Computed values

GFN1-xTB (tight binding) predicts that ordered CuCl₀.₅I₀.₅ [#156] (remark: without LO-TO splitting) has a highest-frequency Γ mode without LO–TO splitting of 233 cm⁻¹.

PET-OMAD-S+D3(BJ) (machine-learned potential) gives ZrTiCl8 [P2] (remark: without LO-TO splitting) a highest-frequency Γ mode without LO–TO splitting of 446 cm⁻¹.

PBE+D3(BJ) gives 1T-HfSe₂ (+1.5% [112̄0]/[0001] shear strain) (remark: without LO-TO splitting) a highest-frequency Γ mode without LO–TO splitting of 219 cm⁻¹.

SevenNet-0+D3(BJ) (machine-learned potential) gives YSc4GaN6 [Cm] (remark: without LO-TO splitting) a highest-frequency Γ mode without LO–TO splitting of 702 cm⁻¹.

SevenNet-0 (machine-learned potential) gives LuF₃ (lutetium fluoride) [#164] (under uniaxial strain of -1.2% in the [0001] direction) (remark: without LO-TO splitting) a highest-frequency Γ mode without LO–TO splitting of 445 cm⁻¹. Experiment gives unstrained LuF3 (Pnma) a highest zone-centre phonon of 528 cm⁻¹ (295 K, polarized Raman).

GGA-PBE gives NaCuBr₂ (sodium copper bromide) [#123] (remark: without LO-TO splitting) a highest-frequency Γ mode without LO–TO splitting of 202 cm⁻¹.

DFT-LDA predicts that InGa2AlSb4 [Pm] (remark: without LO-TO splitting) has a highest-frequency Γ mode without LO–TO splitting of 318 cm⁻¹.

GGA-PBE predicts that YAlO₃ (yttrium aluminum oxide) [#167] (remark: without LO-TO splitting) has a highest-frequency Γ mode without LO–TO splitting of 739 cm⁻¹.

GGA-PBE gives Cl₃Cs₂I₃Sn₂ [#115] (remark: without LO-TO splitting) a highest-frequency Γ mode without LO–TO splitting of 165 cm⁻¹.

r²SCAN gives Au2SiP2 [Cmcm] (remark: without LO-TO splitting) a highest-frequency Γ mode without LO–TO splitting of 569 cm⁻¹.

MACE-MPA-0 (machine-learned potential) predicts that InGaS3 [R32] (remark: without LO-TO splitting) has a highest-frequency Γ mode without LO–TO splitting of 322 cm⁻¹.

PET-MAD-S 1.6 (machine-learned potential) predicts that ordered In₀.₅Ga₀.₅S [#23] (remark: without LO-TO splitting) has a highest-frequency Γ mode without LO–TO splitting of 360 cm⁻¹.

PET-OMat-S+D3(BJ) (machine-learned potential) predicts that a two-dimensional structure of GaSe (gallium selenide) (same cell size and shape as GaS) (remark: without LO-TO splitting) has a highest-frequency Γ mode without LO–TO splitting of 321 cm⁻¹.

r2SCAN+D3(BJ) predicts that AlPS₄ [#23] (ε_biax = +2.4% in the (001) plane, all other strains zero) (remark: without LO-TO splitting) has a highest-frequency Γ mode without LO–TO splitting of 579 cm⁻¹.

EAM (force field) predicts that beta-AlCo (at a pressure of 15 GPa) (remark: without LO-TO splitting) has a highest-frequency Γ mode without LO–TO splitting of 340 cm⁻¹.

MACE-MPA-0 (machine-learned potential) predicts that YScBi₂O₆ (yttrium scandium bismuth oxide) [#146] (remark: without LO-TO splitting) has a highest-frequency Γ mode without LO–TO splitting of 546 cm⁻¹.